First-principles data

[r2SCAN+SOC] rock-salt scandium bismuthide: DOS at the Fermi level = 0.186 states/eV per atom, average vF = 6.154 10⁵ m/s
[HSE06@PBE] ZrSnSi2O8 (Immm, orthorhombic): computed smallest direct gap = 4.324 eV
[DFT (r2SCAN)] HfMoCN (P3m1): D(E) averaged from about 0.2 eV below to about 0.2 eV above EF = 0.358 states/eV per atom, average vF = 3.851 10⁵ m/s
[DFT (r2SCAN)] HfTi2IrSi4 (Pm, monoclinic), (001) biaxial strain, ε = +2.4%: computed band-gap energy = 0.00 eV
[DFT (PBE)] Ge2SiN4 (Imma, orthorhombic), (001) biaxial strain, ε = -2%: maximum distance from Ge to its first-shell neighbors = 2.021 angstrom, lattice strain perpendicular to the (001) planes = 1.619 %
[DFT (PBE)] InGaTe3 (C2/m, monoclinic): V/N = 33.5 Å^3/atom
[DFT (PBEsol)] CaMnC2O6 (R-3): magnetization M = 0.50 μ_B/atom
[rVV10] AlB2N3 (P3m1, trigonal): formation enthalpy = -0.68 eV per atom
[GFN1-xTB (tight binding)] WMoS2Se2 (P-6m2), +1.5% uniaxial strain along [1-100]: computed smallest direct gap = 1.328 eV [experiment: WMoS2Se2 (alloy, P63/mmc): optical gap = 1.74 eV (nanostructure, UV-Vis absorbance)]
[DFT (PBEsol)] ordered In0.8Ga0.2P (R3m, rhombohedral): mass per unit volume = 4.666 g/cm^3, avg. NN distance rNN = 2.485 angstrom, lattice parameter a = 4.096 angstrom, unit-cell edge length c = 50.26 angstrom, ⟨dNN⟩ (P site, 4-fold coordination) = 2.510 angstrom
[DFT (PBE)] Ba2LaSbO6 (R-3), +1% biaxial strain in the (0001) plane (remark: without LO-TO splitting): top zone-centre optical mode = 659 cm^-1
[PET-OMAD-S (machine-learned potential)] ZrSiO4 (I41/amd), +1% biaxial strain in the (100) plane: elastic strain energy = 3.384 meV per atom, average of the two in-plane principal stresses (tension taken as positive) = 4.860 GPa
[DFT (PBE)] BiSbO4 (bismuth antimonate) (Cmmm, orthorhombic): computed smallest direct gap = 1.828 eV
[DFT (PBEsol)] Ruddlesden–Popper Li2SrNb2O7 (I4/mmm, tetragonal), (001) biaxial strain, ε = +1.5%: V/N = 11.8 Å^3/atom [experiment: unstrained Li2SrNb2O7 (I4/mmm): volume = 11.76 Å³/atom (diffraction)]
[DFT-LDA] CaF2 (calcium fluoride) (Fm-3m, cubic), (111) biaxial strain, ε = +1%: frequency of the lowest Γ-point optical mode (negative values denote imaginary frequencies) = 263.9 cm^-1, relative permittivity εr (electronic contribution, averaged over directions) = 2.363 [experiment: unstrained CaF2 (fluorite, Fm-3m): electronic permittivity = 2.06 (at optical frequencies)]
[DFT (PBE)] V6Fe16Si7 (Fm-3m): magnetization M = 0.48 μ_B/atom
[optB86b-vdW] Pb2CdSn3Te6 (P4/mmm, tetragonal) (remark: without LO-TO splitting): top zone-centre optical mode = 126 cm^-1
[DFT (PBE)] double perovskite Ba2CaTeO6, pressurized to 12 GPa: computed smallest direct gap = 3.887 eV
[rev-vdW-DF2] ZrBr4 (zirconium tetrabromide) (P2/c, monoclinic): V/N = 32.3 Å^3/atom
[DFT-LDA] Au3Ag2Sn (C2/m, monoclinic), (001) biaxial strain, ε = +2.4%: computed band-gap energy = 0.00 eV
[MACE-MPA-0 (machine-learned potential)] CoNi2Cu3Sn2 (Pm, monoclinic), uniaxially strained by +1.5% along [100]: elastic strain energy = 1.266 meV per atom, σ_uniaxial (tensile > 0) = 1.978 GPa
[optB86b-vdW] ScSbSe3, 2D form (remark: doubtful): IP = 6.42 eV
[DFT (PBEsol)] InAl5Sb6 (P3m1, trigonal): V/N = 30.2 Å^3/atom
[DFT (PBE)] WMo (Cmme), -1% biaxial strain in the (010) plane: D(E) averaged from about 0.2 eV below to about 0.2 eV above EF = 0.548 states/eV per atom, average vF = 7.220 10⁵ m/s, elastic strain energy = 4.817 meV per atom, average of the two in-plane principal stresses (tension taken as positive) = -4.944 GPa
[DFT (r2SCAN)] LaI2 (lanthanum diiodide), 2D form: D(E) averaged from about 0.2 eV below to about 0.2 eV above EF = 0.376 states/eV per atom
[DFT (r2SCAN)] Ge2ZrTiO8 (P2, monoclinic), (001) biaxial strain, ε = -0.75%: lattice parameter a = 5.328 angstrom, unit-cell parameter b = 5.347 angstrom, unit-cell edge length c = 5.555 angstrom, mass per unit volume = 4.927 g/cm^3, avg. NN distance rNN = 1.895 angstrom, minimum distance from Ge to its nearest neighbors = 1.853 angstrom
[MS2] Si4C3Ge (Pmm2, orthorhombic), pressurized to 6 GPa: D(E) averaged from about 0.2 eV below to about 0.2 eV above EF = 0.116 states/eV per atom
[PET-OMat-S (machine-learned potential)] Pb2WMoO8 (I-4, tetragonal), (100) biaxial strain, ε = -1.5%: V/N = 15.4 Å^3/atom
[SevenNet-l3i5 (machine-learned potential)] Ag2Ta8O21 (C2/m, monoclinic): incompressibility = 227 GPa
[DFT (PBEsol)] delta-TiH2 (Fm-3m), -2.25% biaxial strain in the (110) plane: computed band-gap energy = 0.00 eV [experiment: unstrained TiH2 (Fm-3m): band gap = 0 eV (metallic, no gap)]
[MACE-MPA-0 (machine-learned potential)] L10 CoNi: V/N = 11.0 Å^3/atom
[HSE06@PBE] ilmenite-type LiNbO3 (R-3): computed band-gap energy = 5.89 eV [experiment: LiNbO3 (R3c): band gap = 4.19 eV (ultraviolet reflectivity)]